1. Sc2SiSe in R-3m, +3% uniaxial strain along [11-20]: DFT (PBEsol) volume 20.0 Å³ per atom
2. rhombohedral GaYCO in R3̄m: r2SCAN meta-GGA volume 13.7 Å³ per atom
3. tetragonal UCs₂O₄ in I4/mmm: DFT (PBEsol) volume 20.2 Å³ per atom
4. trigonal GaSrSiH in P3m1, +2.4% equibiaxial strain in (101̄0): PBE0 volume 19.4 Å³ per atom; vs measured: unstrained GaSrSiH (P3m1): volume 19.00 Å³/atom (diffraction)
5. tetragonal BeMgSe₂ in I4̄2d: DFT (PBEsol) volume 21.1 Å³ per atom
6. cubic GeNbF₆ in Fm3̄m: PET-MAD-S 1.6 (machine-learned potential) volume 18.9 Å³ per atom
7. tetragonal CoLaSb in I4₁md: HISS (remark: doubtful: it relaxed to a cell whose proportions differ from the given one's by over 8%) volume 23.4 Å³ per atom
8. tetragonal Mo₄Ti₃ in I4/mmm, 2.5 GPa: HSE06 hybrid DFT volume 15.6 Å³ per atom
9. rhombohedral Ti₄N₃ in R3̄m: r2SCAN meta-GGA volume 10.7 Å³ per atom
10. cubic Co₅Hf in F4̄3m: r2SCAN meta-GGA volume 12.5 Å³ per atom
11. monoclinic SiTe in C2: rVV10 volume 31.3 Å³ per atom
12. rhombohedral CrB₂ in R3̄m: SevenNet-0 (machine-learned potential) volume 8.0 Å³ per atom; vs measured: CrB2 (P6/mmm): volume 7.82 Å³/atom (diffraction)
13. orthorhombic Sc₂S₃ in Fddd: r2SCAN+D3(BJ) volume 20.9 Å³ per atom
14. rhombohedral Sc₂AsSb in R3̄m: r2SCAN meta-GGA volume 23.0 Å³ per atom
15. monoclinic LiNaK₄B₂P₄ in Cm: PBEsol+D3 volume 24.7 Å³ per atom
16. monoclinic AlCoCa₂O₆ in C2/m: r2SCAN meta-GGA volume 10.0 Å³ per atom